DFT results

SmPd2Al3 (P6/mmm); vdW-DF2; formation energy -0.81 eV/atom
EuGe2-type strontium digermanide; revTPSS; formation energy -0.57 eV/atom
B2 RuZr; PET-MAD (a learned potential that was trained on r2SCAN), at its own relaxed structure and not DFT's; formation energy -0.73 eV/atom; vs experiment: formation enthalpy -150 kJ/mol (calorimetry)
NaCrSi2O6 (C2/c); revPBE+D3; formation energy -2.43 eV/atom
ferberite (ferrous tungstate) (P2/c); HSEsol; formation energy -2.05 eV/atom; vs experiment: formation enthalpy -1.99 eV/atom (298 K)
δ-caesium lead triiodide; revPBE+D3; formation energy -1.04 eV/atom; vs experiment: formation enthalpy -538.9 kJ/mol (solution calorimetry in DMSO)
niningerite (magnesium monosulfide); r2SCAN-L; formation energy -1.61 eV/atom; vs experiment: formation enthalpy -345 kJ/mol (298 K, thermochemical tables)
tetragonal sodium tetrathioantimonate; rVV10; formation energy -0.83 eV/atom
magnesium ferrite (MgFe2O4) (Imma); BLYP; formation energy -1.86 eV/atom; vs experiment: MgFe2O4 (magnesioferrite, cubic, Fd-3m): formation enthalpy -1430 kJ/mol, or -2.1169 eV/atom (298 K)
vacancy-ordered double perovskite rubidium hexabromotellurate(IV); BEEF-vdW; formation energy -1.10 eV/atom
β-strontium carbodiimide; BEEF-vdW; formation energy -0.90 eV/atom; vs experiment: SrCN2 (phase not stated): formation enthalpy -72.5 kcal/mol (298 K)
cubic praseodymium dihydride; r2SCAN0; formation energy -0.80 eV/atom; vs experiment: formation enthalpy -207.9 kJ/mol, or -0.7184 eV/atom
rocksalt chromium(III) nitride (Fm-3m); vdW-DF-cx; formation energy -0.65 eV/atom; vs experiment: formation enthalpy -28.26 kcal/mol (298 K)
α-Hg3K2S8Sn2; revPBE; formation energy -0.48 eV/atom
δ-yttrium(II) hydride (Fm-3m); PBEsol; formation energy -0.79 eV/atom; vs experiment: formation enthalpy -226 kJ/mol
Al3CeNi2 (P6/mmm); r2SCAN; formation energy -0.62 eV/atom
rock-salt ThC (Fm-3m); r2SCAN+rVV10, corrected for spin-orbit coupling; formation energy -0.45 eV/atom; vs experiment: formation enthalpy -125 kJ/mol (NaCl type)
Th7Rh3 (P63mc); r2SCAN0; formation energy -0.77 eV/atom; vs experiment: formation enthalpy -757.3 kJ/mol (hexagonal, 298 K)
beta-NbPt3; BEEF-vdW, with its ensemble's spread; formation energy -0.64 eV/atom
AlV4S8 (F-43m); LAK; formation energy -1.21 eV/atom
spinel manganous ferrite (Fd-3m); PBE0; formation energy -1.86 eV/atom; vs experiment: formation enthalpy -1226 kJ/mol (cubic, 298 K)
half-Heusler MnNiSb (F-43m); AM05; formation energy -0.15 eV/atom
lead bromide fluoride (PbBrF) (P4/nmm); optB88-vdW; formation energy -1.79 eV/atom
HgCl (I4/mmm); r2SCAN; formation energy -0.71 eV/atom; vs experiment: formation enthalpy -265.4 kJ/mol for Hg2Cl2 (calomel, 298.15 K)